Ti₄CN₂ [I4/mmm, No. 139]
functional: PBEsol
ρ_calc: 5.101 g/cm^3
⟨dNN⟩: 2.065 Å
unit-cell edge length a: 4.205 Å
lattice constant c: 8.523 Å
Ti-site bond distance averaged over the first neighbor shell: 2.100 Å

Ga₃Ti [P4/mmm, No. 123]
functional: r2SCAN
ρ_calc: 6.407 g/cm^3
⟨dNN⟩: 2.784 Å
unit-cell edge length a: 2.788 Å
lattice constant c: 8.572 Å
average nearest-neighbor distance at the 12-coordinate Ga site: 2.901 Å

TiAlCN [P3m1, No. 156]
functional: r2SCAN
ρ_calc: 3.799 g/cm^3
⟨dNN⟩: 2.004 Å
unit-cell edge length a: 3.470 Å
lattice constant c: 4.230 Å
average nearest-neighbor distance at the 4-coordinate Ti site: 2.018 Å

CuAu-ordered GaInSb₂
functional: PBEsol
ρ_calc: 5.633 g/cm^3
⟨dNN⟩: 2.707 Å
unit-cell edge length a: 4.461 Å
lattice constant c: 6.342 Å
average nearest-neighbor distance at the 4-coordinate Ga site: 2.675 Å

rock-salt PbSe [Fm-3m]
functional: PBEsol
ρ_calc: 8.357 g/cm^3
⟨dNN⟩: 3.052 Å
unit-cell edge length a: 6.104 Å
average nearest-neighbor distance at the 6-coordinate Pb site: 3.052 Å
lab value: density 8.269 g/cm³ (clausthalite, X-ray), a = 6.125 Å (cubic)

AlB2-type TaB₂ [P6/mmm, No. 191]
functional: PBEsol
ρ_calc: 12.42 g/cm^3
⟨dNN⟩: 1.995 Å
unit-cell edge length a: 3.085 Å
lattice constant c: 3.286 Å
average nearest-neighbor distance at the 12-coordinate Ta site: 2.423 Å
lab value: density 12.54 g/cm³, a = 3.078, c = 3.265 Å (AlB2 type)

YP [Fm3̄m, No. 225]
functional: PBEsol
ρ_calc: 4.527 g/cm^3
⟨dNN⟩: 2.801 Å
unit-cell edge length a: 5.603 Å
average nearest-neighbor distance at the 6-coordinate P site: 2.801 Å
lab value: density 4.32 g/cm³ (X-ray), a = 5.661 Å (NaCl type)

AlPt₅P [P4/mmm, No. 123]
functional: PBEsol
ρ_calc: 16.60 g/cm^3
⟨dNN⟩: 2.522 Å
unit-cell edge length a: 3.901 Å
lattice constant c: 6.793 Å
average nearest-neighbor distance at the 12-coordinate Al site: 2.759 Å
lab value: a = 3.898, c = 6.806 Å (tetragonal 1-5-1 layered structure, 300 K, synchrotron powder XRD)

InGa₂P₃ [P3m1, No. 156]
functional: PBEsol
ρ_calc: 4.404 g/cm^3
⟨dNN⟩: 2.380 Å
unit-cell edge length a: 3.946 Å
lattice constant c: 9.708 Å
average nearest-neighbor distance at the 4-coordinate In site: 2.494 Å

InCu₂Au [P3̄m1, No. 164]
functional: PBEsol
ρ_calc: 11.56 g/cm^3
⟨dNN⟩: 2.661 Å
unit-cell edge length a: 2.971 Å
lattice constant c: 8.245 Å
average nearest-neighbor distance at the 12-coordinate Cu site: 2.827 Å

AlScN₂ [P3m1, No. 156]
functional: PBEsol
ρ_calc: 3.382 g/cm^3
⟨dNN⟩: 1.952 Å
unit-cell edge length a: 3.305 Å
lattice constant c: 10.38 Å
average nearest-neighbor distance at the 4-coordinate Sc site: 2.051 Å

γ-SnCu₃ [Fm3̄m, No. 225]
functional: r2SCAN
ρ_calc: 9.133 g/cm^3
⟨dNN⟩: 2.634 Å
unit-cell edge length a: 6.082 Å
average nearest-neighbor distance at the 8-coordinate Sn site: 2.634 Å
lab value: a = 6.117 Å (D0_3); SnCu3 (phase not stated): density 8.9 g/cm³ (298 K)

LaGe₂ [I4/mmm, No. 139]
functional: r2SCAN
ρ_calc: 5.783 g/cm^3
⟨dNN⟩: 2.546 Å
unit-cell edge length a: 4.426 Å
lattice constant c: 8.331 Å
Ge-site bond distance averaged over the first neighbor shell: 2.314 Å
lab value: LaGe2 (α-ThSi2 type, I41/amd): density 7.059 g/cm³ (pycnometric)

Nb₂HfC [P6₃/mmc, No. 194]
functional: PBEsol
ρ_calc: 9.910 g/cm^3
⟨dNN⟩: 2.410 Å
unit-cell edge length a: 3.107 Å
lattice constant c: 15.09 Å
average nearest-neighbor distance at the 12-coordinate Hf site: 3.106 Å

Li₂AgAu [Fm3̄m, No. 225]
functional: PBEsol
ρ_calc: 9.093 g/cm^3
⟨dNN⟩: 2.664 Å
unit-cell edge length a: 6.152 Å
average nearest-neighbor distance at the 8-coordinate Li site: 2.664 Å

NaNCSe [R3m, No. 160]
functional: r2SCAN
ρ_calc: 2.470 g/cm^3
⟨dNN⟩: 1.687 Å
unit-cell edge length a: 4.191 Å
lattice constant c: 16.98 Å
Se-site bond distance averaged over the first neighbor shell: 1.764 Å